{"compound": "Cs2LiInI4", "space_group": "P2/m", "method": "HSE06", "computed smallest direct gap [eV]": 3.514}
{"compound": "Li7TaO6", "space_group": "R3", "system": "biaxial ε∥ = -2.25%, (11-20) plane", "method": "PBEsol", "computed smallest direct gap [eV]": 4.732}
{"compound": "CaAl2O4", "space_group": "P21/m", "system": "uniaxial strain ε = -1.2% along [100]", "method": "HSE06", "computed smallest direct gap [eV]": 6.891}
{"compound": "BiSBr", "space_group": "P21/m", "system": "+1.6% biaxial strain in the (100) plane", "observed": "BiSBr (Pnma): smallest direct gap = 1.97 eV (nanostructure, diffuse reflectance)", "method": "SCAN+rVV10", "computed smallest direct gap [eV]": 1.921}
{"compound": "Sn3Pb3S2Se4", "space_group": "C2", "system": "biaxial ε∥ = -1%, (010) plane", "method": "HSE06", "computed smallest direct gap [eV]": 0.258}
{"compound": "Al3B2Sb5", "space_group": "R3m", "method": "HSE06", "computed smallest direct gap [eV]": 0.265}
{"compound": "Ba2SrCaSe4", "space_group": "P2/m", "method": "AM05", "computed smallest direct gap [eV]": 1.897}
{"compound": "Pb3HgS2Te2", "space_group": "P3m1", "system": "with the lattice vectors of Cd3HgS2Te2", "method": "HSE06", "computed smallest direct gap [eV]": 0.821}
{"compound": "Ba2Te2SeS", "space_group": "P1", "system": "-1.2% biaxial strain in the (001) plane", "method": "evGW0@r²SCAN", "computed smallest direct gap [eV]": 2.164}
{"compound": "BeZn4Se3Te2", "space_group": "Imm2", "method": "DD-r²SCANH", "computed smallest direct gap [eV]": 2.583}
{"compound": "LaPtBiO6", "space_group": "P312", "method": "GW (G₀W₀@HSE06)", "computed smallest direct gap [eV]": 3.690}
{"compound": "rock salt GaN", "space_group": "Fm-3m", "system": "biaxial ε∥ = +1.5%, (110) plane", "observed": "unstrained GaN (P63mc): band gap = 3.45 eV (298 K, direct)", "method": "HISS", "computed smallest direct gap [eV]": 5.051, "energy relative to the unstrained cell [meV/atom]": 7.907, "mean in-plane stress, positive in tension [GPa]": 9.052}